formula & symmetry & method & remark & result & measured \\
\hline
Y2Ga & I4/mcm, No. 140 & PBEsol & - & bulk modulus 59 GPa & - \\
germanium oxide (GeO2) & I41/amd, No. 141 & PBEsol & without LO-TO splitting & top zone-centre optical mode 796 cm^-1 & GeO2 (rutile, P42/mnm): highest zone-centre phonon 870 cm⁻¹ (single crystal, nonpolarized backscattering Raman) \\